Simulation summary

compound  symmetry  system  theory  remark  result  lab value
tetragonal N3W4  #139  -  GGA-PBEsol  doubtful: it includes the strain energy of another functional's geometry  E_form -0.09 eV/atom  -
L12 Ag3Mg  Pm-3m  -  PET-OMat-S (machine-learned potential)  -  polycrystalline shear modulus in the Voigt-Reuss-Hill approximation 25.99 GPa; VRH Young's modulus 69.88 GPa; stiffness matrix element C11 94.33 GPa; stiffness matrix element C12 64.99 GPa; stiffness matrix element C44 38.11 GPa; Poisson's ratio (Voigt–Reuss–Hill average) 0.344  -
GaHF  F-43m  at 12 GPa  AM05  -  near-Fermi-level density of states (DOS, window half-width ≈ 0.2 eV) 0.541 states/eV per atom; avg. Fermi velocity vF 3.098 10⁵ m/s  -
monoclinic Li4O6ReV  #15  -  r²SCAN  -  largest atomic spin magnetic moment 1.730 Bohr magnetons  -
trigonal Fe2Ni  #164  (0001)-plane biaxial strain: -1.2%  GGA-PBE  -  volume 11.3 Å^3/atom  -
zinc-blende InP  F-43m  -  GW (G0W0 from PBE)  -  computed direct band gap 1.026 eV  band gap = 1.29 eV (298 K)
B2 RhZr  -  -  optB88-vdW  -  bulk modulus 170 GPa  -
rhombohedral MoW  #166  -  WC  -  near-Fermi-level density of states (DOS, window half-width ≈ 0.2 eV) 0.765 states/eV per atom; avg. Fermi velocity vF 6.800 10⁵ m/s  -
Ni4GeSi3  Pm  -  GGA-PBE  -  shortest Si–neighbor distance in the first coordination shell 2.280 Å; first-shell Si bond distance (max.) 2.753 Å  -
tetragonal Ge2HfTa  #123  -  TPSS  -  E_form -0.25 eV/atom  -
RbLaAsCl  R3m  -1% biaxial strain in the (0001) plane  GGA-PBEsol  -  ΔE vs. the undeformed cell 1.343 meV atom⁻¹; mean in-plane normal stress in the tension-positive convention -0.621 GPa  -
rhombohedral arsenic(III) iodide  #148  -  rev-vdW-DF2  -  volume 36.8 Å^3/atom  volume = 40.19 Å³/atom (diffraction)